Simulation summary

BaSrAs4O12 (P2/m) / GGA-PBE / volume 13.6 Å³ per atom
orthorhombic SnCdO$_{2}$ (No. 38) / PBE+D3(BJ) / density of states within about 0.2 eV of the Fermi level 0.063 states/eV per atom
trigonal Sn$_{2}$Mo$_{2}$S$_{7}$Se (No. 156) / rev-vdW-DF2 / volume 20.5 Å³ per atom
tetragonal WSO$_{6}$ (No. 99) / PET-OMat-S (machine-learned potential) (remark: doubtful: it relaxed to a cell whose proportions differ from the given one's by over 8%) / elastic constant C11 386.0 GPa / elastic constant C12 145.8 GPa / elastic constant C13 49.53 GPa / elastic constant C33 91.20 GPa / elastic constant C44 41.51 GPa
tetragonal BaCdAsF (No. 129) / r²SCAN / volume 23.5 Å³ per atom
trigonal AgCu$_{2}$ (No. 164) / LDA / density of states within about 0.2 eV of the Fermi level 0.292 states/eV per atom / mean Fermi velocity 11.19 10⁵ m/s
ZrSiO4 (P2) / HSE / computed band gap 6.39 eV [measured: ZrSiO4 (I41/amd): band gap 7.1 eV (estimate from synchrotron-excited luminescence spectra)]
trigonal HgTiNSb (No. 156), at 4 GPa / GGA-PBE / change in volume -9.967 %
Hf3V2N5 (R-3m), on the lattice of Hf3Ti2N5 / GGA-PBE / density of states within about 0.2 eV of the Fermi level 0.556 states/eV per atom / spin polarisation near the Fermi level 24.30 % / largest spin moment on one atom 0.602 μB
B2 CoAl (Pm-3m), -1% uniaxial strain along [111] / GGA-PBE / volume 11.5 Å³ per atom
monoclinic CuGaW$_{2}$O$_{8}$ (No. 3) / GGA-PBEsol / bulk modulus 175 GPa
In2Ga2N3As (R3m) / GGA-PBEsol / volume 15.9 Å³ per atom
monoclinic Y$_{2}$TaNbO$_{8}$ (No. 3) / GGA-PBEsol / computed band gap 3.57 eV
CsCl-type CsBr (No. 221) / GGA-PBEsol / energy of formation -1.91 eV per atom [measured: formation enthalpy -394.6 kJ/mol (298 K)]
ZrTaAlC (P63mc) / optB88-vdW (remark: doubtful: it includes the strain energy of another functional's geometry) / energy relative to the P-3m1 order -38.88 meV/atom
tetragonal ZnSiSb$_{2}$ (No. 123) / GGA-PBE / energy of formation 0.42 eV per atom
melilite-type Sr$_{2}$MgGe$_{2}$O$_{7}$, +0.5% uniaxial strain along [001] / GGA-PBEsol / volume 14.8 Å³ per atom
tetragonal NbWTaSi$_{6}$ (No. 107) / PET-OMat-S (machine-learned potential) / energy of formation -0.39 eV per atom
hexagonal Cu$_{6}$GaBi (No. 187) / GGA-PBE / energy of formation 0.09 eV per atom
B4 MgS, +1.6% biaxial strain in the (0001) plane / GGA-PBEsol / lowest optical phonon at the zone centre (negative if imaginary) 90.91 cm⁻¹ / mean electronic relative permittivity 4.126 / long-wavelength refractive index (mean over directions) 2.031 / birefringence (extraordinary less ordinary index) 0.034 [measured: unstrained MgS (halite structure, Fm-3m): refractive index 2.27 (at 589 nm); unstrained MgS (rock-salt, Fm-3m): electronic permittivity 5.11]
rock-salt BaS (No. 225) / GW (G₀W₀@LDA) / computed band gap 3.63 eV [measured: band gap 3.78 eV]
BaSrTi2O6 (P4/mmm), -1.5% biaxial strain in the (001) plane / GGA-PBEsol / mean electron mass 0.55 electron masses
cubic CuAlCr$_{4}$S$_{8}$ (No. 216) / CHGNet 0.3.0 (machine-learned potential) / volume 17.6 Å³ per atom
tetragonal Zn$_{2}$SSe (No. 115) / Stillinger-Weber (force field) / volume 21.5 Å³ per atom
CdZnF4, sheet, +3.6% uniaxial strain along a shortest lattice vector, other dimensions held / HSE06@PBE / computed smallest direct gap 6.313 eV
tetragonal V$_{3}$PdCu$_{3}$Mg (No. 99), +2.4% biaxial strain in the (001) plane, other dimensions held / GGA-PBEsol / energy relative to the unstrained cell 12.58 meV/atom / mean in-plane stress, positive in tension 6.295 GPa
tetragonal PbSnO$_{2}$ (No. 99), -1% uniaxial strain along [001] / HSE06@PBE / computed band gap 1.10 eV
L12 Ni$_{3}$Ge (No. 221) / GGA-PBEsol / density 9.446 g/cm³ / mean distance to the nearest neighbour 2.491 Å / lattice constant a 3.523 Å / mean distance from the Ge site to its 12 nearest neighbours 2.491 Å [measured: a = 3.574 Å (polycrystal, powder X-ray diffraction)]
monoclinic CuGaSeTe (No. 9), -1% biaxial strain in the (100) plane / GGA-PBE / longest distance from Cu to its first shell of neighbours 2.574 Å / strain normal to the (100) plane 0.629 %
tetragonal AgAuMn$_{2}$As$_{2}$ (No. 115) / SevenNet-l3i5 (machine-learned potential) / elastic constant C11 99.22 GPa / elastic constant C12 125.3 GPa / elastic constant C13 67.37 GPa / elastic constant C33 82.64 GPa / elastic constant C44 2.02 GPa
trigonal Sr$_{2}$CaO$_{3}$ (No. 164), -2.4% biaxial strain in the (0001) plane / SevenNet-0 (machine-learned potential) / lowest optical phonon at the zone centre (negative if imaginary) 93.54 cm⁻¹
monoclinic SrCa$_{3}$CrO$_{6}$ (No. 15) / r²SCAN / largest spin moment on one atom 2.000 μB